DFT results

Formula	Space group	Case	Theory	Remark	Result	lab value
TiSiC2	No. 156	+1.5% uniaxial strain along [11-20]	PET-MAD-S 1.6 (machine-learned potential)	-	average volume per atom 12 Å³ per atom	-
SnGe	No. 216	+0.8% biaxial strain in the (001) plane	r2SCAN	-	average volume per atom 29 Å³ per atom	-
cubic K3Sb	No. 225	-	PBEsol	doubtful	average high-frequency dielectric constant 7.100; long-wavelength index of refraction (isotropic average) 2.665	-
LiMgPdSn	F-43m	-	PBEsol	without LO-TO splitting	ω_max(Γ) 351 1/cm	-
LuBi2O4I	P4/mmm	-	PET-OMAD-S (machine-learned potential)	-	compression modulus 63 GPa	-
ZnCd3Se4	No. 8	-	PET-OMAD-S (machine-learned potential)	-	modulus of rigidity (Hill average) 16.53 GPa; VRH-averaged elastic modulus E 44.93 GPa; highest zone-center phonon frequency of the computed cell 195.6 1/cm; enthalpy of mixing ΔH_mix from the P63mc end members CdSe and ZnSe 12.74 meV atom⁻¹; Poisson's ratio νH in the Hill approximation 0.359; polycrystalline longitudinal sound velocity 3.662 km s⁻¹	-
NiCuAl	No. 156	-	LDA	-	N(E) within ~0.2 eV of EF 0.516 states/eV per atom; average electron speed at the Fermi level 5.127 10⁵ m/s	-
InGaSbP3	P3m1	-	PET-OMAD-S (machine-learned potential)	without LO-TO splitting	ω_max(Γ) 317 1/cm	-
NaCl-type BaSe	-	-2% biaxial strain in the (001) plane	PBE	-	energy relative to the unstrained structure 8.979 meV atom⁻¹; average in-plane stress (tensile positive) -2.010 GPa	-
Cu3Au-type Pt3Sn	-	+2% biaxial strain in the (001) plane	r2SCAN	-	average volume per atom 17 Å³ per atom	unstrained Pt3Sn (Pm-3m): volume 16.00 Å³/atom (diffraction)
B3 BeSe	-	-	r2SCAN	-	average volume per atom 17 Å³ per atom	-
YSeF	No. 166	-	r2SCAN	-	calculated smallest direct gap 3.523 eV	-
perovskite KMgF3	-	+2.4% biaxial strain in the (001) plane	r2SCAN+rVV10	-	average volume per atom 13 Å³ per atom	unstrained KMgF3 (Pm-3m): volume 12.67 Å³/atom (diffraction)
GeSnC2	No. 115	-	PBEsol+D3(BJ)	-	average volume per atom 14 Å³ per atom	-
fluorite-type PtGa2	-	-	PBEsol	-	λep 0.659; electron mean free path (EMFP) at 300 K 7.760 nm	-
NbW	No. 221	1 + 1 superlattice	LDA	-	N(E) within ~0.4 eV of EF 0.594 states/eV per atom; orientationally averaged unscreened plasma frequency 8.542 eV; product of resistivity and electron mean free path, averaged over directions 6.522 10⁻¹⁶ Ω m²	-
purple plague (AuAl2)	Fm-3m	+1.6% biaxial strain in the (110) plane	PBEsol	without LO-TO splitting	ω_max(Γ) 260 1/cm	-
PtS	No. 131	+1% uniaxial strain along [001]	GFN1-xTB (tight binding)	doubtful: it relaxed to a cell whose proportions differ from the given one's by over 8%	average volume per atom 19 Å³ per atom	unstrained PtS (P42/mmc): volume 18.36 Å³/atom (diffraction)
w-BN	No. 186	at 10 GPa	PBEsol	-	electron effective mass m* 0.40 m_0	-
fcc Ir	No. 225	-	MEAM (force field)	-	average volume per atom 14 Å³ per atom	volume 14.15 Å³/atom (diffraction)
2H-SnS2	-	-1% biaxial strain in the (0001) plane	PBE+D3	-	average volume per atom 23 Å³ per atom	-
body-centered cubic Mo	-	-	PBE	-	N(E) within ~0.4 eV of EF 0.648 states/eV per atom	-
AlBN2	No. 160	-1.5% biaxial strain in the (0001) plane	MS2	-	directional harmonic mean hole mass ⟨1/mh*⟩⁻¹ 0.863 m_0; energy relative to the unstrained structure 7.530 meV atom⁻¹; average in-plane stress (tensile positive) -9.977 GPa	-
TaRe	No. 129	-	PET-OMAD-S (machine-learned potential)	-	ΔHf -0.2 eV/atom	-
SbI	No. 194	-	PBEsol	doubtful	average electron speed at the Fermi level 7.453 10⁵ m/s	-
Cs2AgBiCl6 double perovskite	-	at 1 GPa	SevenNet-l3i5 (machine-learned potential)	-	average volume per atom 32 Å³ per atom	Cs2AgBiCl6 (Fm-3m) at ambient pressure: volume 31.43 Å³/atom (293 K, diffraction)
wurtzite BeO	-	at 6 GPa	PW91	-	directional harmonic mean hole mass ⟨1/mh*⟩⁻¹ 1.051 m_0	-
rock-salt AgCl	Fm-3m	at 4 GPa	PBEsol	-	elastic modulus C44 1.79 GPa; Poisson's ratio νH in the Hill approximation 0.452	AgCl (Fm-3m) at ambient pressure: C44 6.22 GPa (single crystal); AgCl (cerargyrite, Fm-3m) at ambient pressure: Poisson's ratio 0.41
ScAuGe	No. 186	-	PBEsol	-	average volume per atom 18 Å³ per atom	volume 18.34 Å³/atom (diffraction)
ε-HfH2	No. 139	+0.8% biaxial strain in the (001) plane	r2SCAN	-	calculated energy gap 0.0 eV	-
beta-Si3N4	-	started as P63/m	PET-OMat-S (machine-learned potential)	-	ΔHf -1.2 eV/atom	formation enthalpy -828 kJ/mol, or -1.226 eV/atom (powder, 298.15 K, fluorine combustion calorimetry)
NbIr3	No. 221	-	PBE	-	average volume per atom 15 Å³ per atom	volume 14.72 Å³/atom (diffraction)